Within DFT-PBEsol, O3-NaRhO2 in R-3m, no. 166 (+3% biaxial strain in the (0001) plane) is found to have a perpendicular strain ε⊥ along the (0001) normal of -2.585 %.
Within PW91, Zr2TaSbN4 in P-6m2, no. 187 is found to have an atomic volume of 13.2 Å³ per atom.
stishovite (silicon dioxide) in P4_2/mnm, no. 136 was studied in DFT-PBEsol, where its electron effective mass m* equals 0.43 m₀. Experiment gives SiO2 (amorphous) an electron mass of 0.5 m_e (film, tunnelling effective mass, thermally grown thin oxide, Fowler-Nordheim tunnelling).
InGaN2 in R-3m was studied in HSE06@PBE, where its computed bandgap equals 1.57 eV. When In0.5Ga0.5N (alloy, wurtzite, P63mc) is measured, the band gap is 1.75 eV (film, 295 K, optical absorption).
LiC in Immm, no. 71 (+1.6% biaxial strain in the (001) plane, other dimensions held) was studied in PET-OMAD-S+D3(BJ) (machine-learned potential), where its E_strain equals 2.320 meV per atom and its avg. in-plane stress (+ = tension) equals 2.114 GPa.
purple plague (AuAl2) in Fm-3m (+2% biaxial strain in the (001) plane, other dimensions held) was studied in DFT (r2SCAN), where its 300 K lattice-scattering resistivity in the basal plane equals 6.516 μΩ-cm, its phonon-limited resistivity along the c axis at 300 K equals 6.665 μΩ-cm, its electron-phonon mass enhancement parameter λ equals 0.375 and its mean free path of electrons at 300 K equals 17.08 nm. In experiments on unstrained AuAl2 (Fm-3m), the resistivity is 8 μΩ cm (295 K, quoted from Jan et al.) and the resistivity is 8 μΩ cm.
Within optB86b-vdW, AlB2-type zirconium diboride (-1% biaxial strain in the (10-10) plane) is found to have a density of states within about 0.2 eV of the Fermi energy of 0.102 states/eV per atom, an E_strain of 3.991 meV per atom and an avg. in-plane stress (+ = tension) of -6.204 GPa.
Within hybrid DFT (HSE06), lime (CaO) (+3.6% biaxial strain in the (001) plane, other dimensions held) is found to have a computed bandgap of 5.10 eV. In experiments on unstrained CaO (Fm-3m), the band gap is 6.9 eV (direct, optical).
Within DFT (r2SCAN), ZrTaGe2 in P4/mmm, no. 123 is found to have a (ρλ)_avg over directions of 13.97 10⁻¹⁶ Ω m², a basal-plane ρλ of 15.10 10⁻¹⁶ Ω m², a ρλ product along [001] of 12.17 10⁻¹⁶ Ω m², a ν_VRH of 0.292, a longitudinal wave velocity of the polycrystalline aggregate of 4.985 km/s and a polycrystalline transverse sound velocity of 2.702 km/s.
MgAgSn in F-43m, no. 216 was studied in PET-OMAD-S (machine-learned potential) (remark: without LO-TO splitting), where its ω_max(Γ) equals 196 cm-1.
Within DFT-PBEsol, diyttrium carbide (Y2C) in R-3m, no. 166 (-1.5% uniaxial strain along [0001]) (remark: without LO-TO splitting) is found to have an ω_max(Γ) of 394 cm-1.
Within PET-OMat-S (machine-learned potential), vacancy-ordered double perovskite rubidium hexachlorostannate (at 1 GPa) is found to have an atomic volume of 29.3 Å³ per atom. In the lab, Rb2SnCl6 (Fm-3m) at ambient pressure shows a volume of 28.94 Å³/atom (diffraction).
Within DFT-PBEsol, cubic calcium fluoride (-0.5% biaxial strain in the (001) plane) is found to have a mass per unit volume of 3.268 g/cc, a nearest-neighbor distance averaged over all atoms of 2.344 Å, a shortest center-to-vertex distance in the F coordination polyhedron of 2.344 Å, a distance from fluorine to the furthest atom in its first coordination sphere of 2.344 Å and a perpendicular strain ε⊥ along the (001) normal of 0.293 %. In experiments on unstrained CaF2 (CaF2 type, Fm-3m), the density is 3.18 g/cm³.
TiAl2Ru3 in P4/mmm, no. 123 was studied in MACE-MPA-0 (machine-learned potential), where its lowest zone-centre optic mode frequency (negative when imaginary) equals 115.8 cm-1.
Within DFT-PBEsol, NiCuAl2 in P4/mmm, no. 123 is found to have a Debye temperature from elastic wave velocities of 482.2 K.
Within DFT-PBEsol, AuGa2 in Fm-3m is found to have a density of states within about 0.2 eV of the Fermi energy of 0.307 states/eV per atom, a mean Fermi velocity ⟨vF⟩ of 11.19 10⁵ m/s, a VRH shear modulus G of 19.03 GPa, a Hill-averaged Young's modulus of 53.21 GPa, an elastic stiffness c11 of 102.7 GPa and an elastic stiffness c12 of 79.48 GPa.
Within PET-OMAD-S (machine-learned potential), calcium acetylide (CaC2) in I4/mmm, no. 139 (+2.4% biaxial strain in the (100) plane, other dimensions held) (remark: without LO-TO splitting) is found to have an ω_max(Γ) of 1835 cm-1. Experimentally, unstrained CaC2 (I4/mmm) has a highest zone-centre phonon of 1860 cm⁻¹ (powder).
Within PBE+rVV10L, hcp magnesium metal in P6_3/mmc, no. 194 (+1.5% biaxial strain in the (10-10) plane) is found to have an atomic volume of 23.0 Å³ per atom. In the lab, unstrained Mg (P63/mmc) shows a volume of 23.79 Å³/atom (diffraction).
Within DFT-PBE, NaLi3O2 in Pn-3m, no. 224 is found to have an orientationally averaged electronic relative permittivity εr,∞ of 2.988, a mean long-wavelength refractive index of 1.729 and a Δn (ne − no) of 0.000.
NbC in P-6m2 (on the lattice of WC) was studied in DFT-PBEsol, where its bulk resistivity at room temperature equals 29.7 μΩ-cm. Experiment gives unstrained NbC (Fm-3m) a resistivity of 19 μΩ cm.
rock salt scandium arsenide in Fm-3m, no. 225 (+2.4% biaxial strain in the (001) plane, other dimensions held) was studied in DFT (r2SCAN) (remark: without LO-TO splitting), where its ω_max(Γ) equals 233 cm-1.
Within PET-OMAD-S (machine-learned potential), TaNb3 in Fm-3m is found to have a VRH shear modulus G of 20.84 GPa, a Hill-averaged Young's modulus of 59.81 GPa, a maximum zone-centre phonon frequency ω_max of the modelled cell of 206.1 cm-1, an alloy formation energy referenced to the Im-3m phases of niobium and tantalum of 4.154 meV per atom, a ν_VRH of 0.435 and a longitudinal wave velocity of the polycrystalline aggregate of 4.087 km/s.
Within PET-OMat-S (machine-learned potential), HfZr3Al2C2 in P3m1, no. 156 (remark: without LO-TO splitting) is found to have an ω_max(Γ) of 577 cm-1.
alpha-tantalum hemicarbide was studied in DFT (r2SCAN), where its bulk resistivity at room temperature equals 14.1 μΩ-cm. As measured, Ta2C (P-3m1) has a resistivity of 49 μΩ cm (293 K).
IrRhAl2 in P4/mmm was studied in PW91 (remark: doubtful), where its density of states within about 0.4 eV of the Fermi energy equals 0.273 states/eV per atom.
Within HSE06@PBE, InAl2N3 in I-4m2, no. 119 is found to have a computed bandgap of 2.91 eV.
Within GFN1-xTB (tight binding), copper mercury iodide (Cu2HgI4) in P-42m, no. 111 is found to have an atomic volume of 34.0 Å³ per atom. Experimentally, Cu2HgI4 (P-42m) has a volume of 32.40 Å³/atom (diffraction).
NaNCO in R3m, no. 160 (-1% biaxial strain in the (0001) plane) was studied in DFT (r2SCAN), where its lattice parameter a equals 3.525 Å, its c-axis lattice parameter equals 15.14 Å, its mass per unit volume equals 1.987 g/cc, its nearest-neighbor distance averaged over all atoms equals 1.502 Å, its shortest center-to-vertex distance in the N coordination polyhedron equals 1.185 Å and its distance from nitrogen to the furthest atom in its first coordination sphere equals 1.185 Å. Experimentally, unstrained NaNCO (F5_1 type, R3m) has a density of 1.937 g/cm³. Experimentally, unstrained NaNCO (R3m) has a = 3.576, c = 15.1 Å.
Within DFT-PBEsol, rock salt tin arsenide in Fm-3m, no. 225 is found to have a lattice parameter a of 5.712 Å, a mass per unit volume of 6.900 g/cc and a nearest-neighbor distance averaged over all atoms of 2.856 Å. In experiments on SnAs (Fm-3m), a = 5.724 Å (powder X-ray diffraction).
alpha-MgH2 in P42/mnm (at 7.5 GPa) was studied in DFT-PBEsol, where its lattice parameter a equals 4.258 Å, its c-axis lattice parameter equals 2.940 Å, its mass per unit volume equals 1.640 g/cc, its nearest-neighbor distance averaged over all atoms equals 1.837 Å, its shortest center-to-vertex distance in the Mg coordination polyhedron equals 1.837 Å and its distance from magnesium to the furthest atom in its first coordination sphere equals 1.881 Å. When MgH2 (P42/mnm) at ambient pressure is measured, a = 4.517, c = 3.021 Å. When MgH2 (tetragonal, P42/mnm) at ambient pressure is measured, the density is 1.45 g/cm³ (298 K).
Within DFT-PBE, zinc blende gallium(III) arsenide in F-43m, no. 216 (+3% uniaxial strain along [001]) (remark: doubtful: the gap is so narrow that the bands may be inverted) is found to have a direction-averaged hole mass mh (harmonic mean) of 0.038 m₀. Measurements on unstrained GaAs (F-43m) find a hole mass of 0.45 m_e (300 K).
zinc blende cadmium selenide was studied in DFT-PBEsol, where its elastic stiffness c44 equals 22.47 GPa, its ν_VRH equals 0.363, its longitudinal wave velocity of the polycrystalline aggregate equals 3.560 km/s, its polycrystalline transverse sound velocity equals 1.651 km/s and its Debye temperature from elastic wave velocities equals 182.0 K. When CdSe (P63mc) is measured, the Poisson's ratio is 0.37, the longitudinal speed of sound is 3.57 km/s (single crystal, low temperature, resonant Brillouin scattering) and the Debye temperature is 181 K. When CdSe (hexagonal, class 6mm, P63mc) is measured, the transverse speed of sound is 1540 m/s, or 1.54 km/s (piezoelectrically stiffened shear mode v4D).